First-principles data

Within DFT (LDA), BeHg3S4 [I-42m, No. 121] is found to have a calculated minimum direct band gap of 0.289 eV. Within DD-PBE0, Mg3N2 [R-3c, No. 167] (+0.5% axial strain in the [0001] direction) is found to have a calculated minimum direct band gap of 2.382 eV. Measurements on unstrained Mg3N2 (Ia-3) find a band gap of 2.8 eV. Within SCAN+rVV10, CsCaCO3F [P-6m2] is found to have a calculated minimum direct band gap of 4.860 eV. Within r2SCAN+D3(BJ), TeSe3O8 [Ama2, No. 40] (uniaxial ε_[010] = -3%, ε⊥ = 0) is found to have a calculated minimum direct band gap of 3.824 eV.